Simulation summary

At the r²SCAN+rVV10 level, VI3 [P63/mcm] (remark: the magnetic order is undecided) shows a saturation magnetic polarisation Js of 0.17 T, a spin polarization ratio at the Fermi energy (absolute value) of 100 % and an energy by which FM order is favored over the best competing order of 3 meV per magnetic atom. Experimentally, VI3 (R-3) has a saturation moment per atom of 0.3 μB (magnetization).
At the DFT (r2SCAN) level, CuO (cupric oxide) [Cccm] shows a saturation magnetic polarisation Js of 0.00 T.
At the r²SCAN+U+rVV10 level, VBr3 (vanadium(III) bromide) [Fddd] shows a saturation magnetic polarisation Js of 0.00 T.
According to r²SCAN+rVV10, the V-Ni-Be compound V3Ni5Be8 [I4/mmm] has a saturation magnetic polarisation Js of 0.00 T and a spin polarization ratio at the Fermi energy (absolute value) of 0.0 %.
At the DFT (r2SCAN) level, Heusler Rh2MnSn [Fm-3m] shows a saturation magnetic polarisation Js of 0.96 T and a spin polarization ratio at the Fermi energy (absolute value) of 64 %. Measurements on it find a saturation moment per atom of 0.775 μB (Heusler, 5 K).
According to DFT (r2SCAN), Cs2BeCoO4 (cesium beryllium cobalt oxide) [F-43m] has a saturation magnetic polarisation Js of 0.00 T.
According to DFT-PBE, BaIrO3 (barium iridate) [Pnma] has a saturation magnetic polarisation Js of 0.00 T, a spin polarization ratio at the Fermi energy (absolute value) of 0.0 % and an energy by which FM order is favored over the best competing order of -3 meV per magnetic atom. Experiment gives BaIrO3 (9-layer polytype, C2/m) a saturation moment per atom of 0.006 μB (5 K, magnetisation).
At the DFT (r2SCAN) level, the Mn-Pt-Cu compound MnPt6Cu [Fm-3m] shows a saturation magnetic polarisation Js of 0.00 T and a spin polarization ratio at the Fermi energy (absolute value) of 0.0 %.
At the r²SCAN+U level, MnVO3 (manganese vanadium oxide) [Cc] shows a saturation magnetic polarisation Js of 0.00 T and an energy by which FM order is favored over the best competing order of -7.6 meV per magnetic atom.
At the DFT (r2SCAN) level, RbCuHgF6 (rubidium copper mercury fluoride) [F-43m] shows a saturation magnetic polarisation Js of 0.00 T.
At the r²SCAN+U level, Fe2O3 [P3m1] shows a saturation magnetic polarisation Js of 0.00 T and an energy by which FM order is favored over the best competing order of -202 meV per magnetic atom. Experimentally, Fe2O3 (γ (maghemite)) has a saturation magnetisation of 0.547 T.
According to r²SCAN+rVV10, Fe2CoIr [Fm-3m] has a saturation magnetic polarisation Js of 2.15 T and an energy by which FM order is favored over the best competing order of 135.8 meV per magnetic atom.
At the r²SCAN+U level, PrCoO3 (praseodymium cobaltite) [Pnma] (remark: 4f moments left out) shows a saturation magnetic polarisation Js of 0.00 T and an energy by which FM order is favored over the best competing order of -12.2 meV per magnetic atom.
At the r²SCAN+U level, Na2CuFeF6 [Fm-3m] shows a saturation magnetic polarisation Js of 0.00 T and an energy by which FM order is favored over the best competing order of -11 meV per magnetic atom.
At the r²SCAN+U level, Fe4O5 (iron oxide) [Cmcm] shows a saturation magnetic polarisation Js of 0.26 T.
According to r²SCAN+U, VO [Cm] has a saturation magnetic polarisation Js of 0.00 T and an energy by which FM order is favored over the best competing order of -438 meV per magnetic atom.
According to DFT (r2SCAN), LiV2O4 (lithium vanadium oxide) [Cm] has a saturation magnetic polarisation Js of 0.00 T.
At the DFT (r2SCAN) level, IrVO4 (iridium vanadium oxide) [I4_1md] shows a saturation magnetic polarisation Js of 0.00 T.
According to DFT (r2SCAN), K2UTcO6 (potassium uranium technetium oxide) [Fm-3m] has a saturation magnetic polarisation Js of 0.00 T and an energy by which FM order is favored over the best competing order of -47 meV per magnetic atom.
At the r²SCAN+U level, Sr2MnTiO6 (strontium manganese titanium oxide) [Fm-3m] shows a saturation magnetic polarisation Js of 0.00 T.
At the DFT (r2SCAN) level, K2RuNbO6 [Fm-3m] shows a saturation magnetic polarisation Js of 0.00 T and an energy by which FM order is favored over the best competing order of -163.4 meV per magnetic atom.
At the DFT (r2SCAN) level, Sr2NbMoO6 (strontium niobium molybdenum oxide) [I4/m] shows a saturation magnetic polarisation Js of 0.00 T.
According to DFT (r2SCAN), Ba2O6PdTe [Fm-3m] has a saturation magnetic polarisation Js of 0.00 T.
According to DFT-PBE, CuMnF6 [P-1] has a saturation magnetic polarisation Js of 0.23 T.
According to r²SCAN+U, double perovskite Ca2FeO6Os [P2_1/c] has a saturation magnetic polarisation Js of 0.20 T.
At the r²SCAN+U level, Ra2GdWO6 [I4/mmm] shows a saturation magnetic polarisation Js of 0.00 T and an energy by which FM order is favored over the best competing order of -6 meV per magnetic atom.
According to r²SCAN+U, Cr2SiO4 (chromium(II) orthosilicate) [Fddd] has a saturation magnetic polarisation Js of 0.00 T.
According to r²SCAN+U, Ba2CrTaO6 (barium chromium tantalum oxide) [Fm-3m] has a saturation magnetic polarisation Js of 0.00 T.
At the r²SCAN+U level, Ba2CoMnO6 [C2/m] shows a saturation magnetic polarisation Js of 0.36 T and a spin polarization ratio at the Fermi energy (absolute value) of 100 %.
According to r²SCAN+U, Fe3O4 (iron(II,III) oxide) [Imma] has a saturation magnetic polarisation Js of 0.61 T and an energy by which FM order is favored over the best competing order of -178 meV per magnetic atom. Experiment gives Fe3O4 (magnetite, Fd-3m) a saturation magnetisation of 0.6 T (saturation).
According to r²SCAN+U, Ni9O8F2 [R-3m] has a saturation magnetic polarisation Js of 0.00 T.
At the r²SCAN+U level, inverse spinel copper ferrite [Imma] shows a saturation magnetic polarisation Js of 0.00 T. Measurements on CuFe2O4 (tetragonal spinel, I41/amd) find a saturation magnetisation of 0.17 T.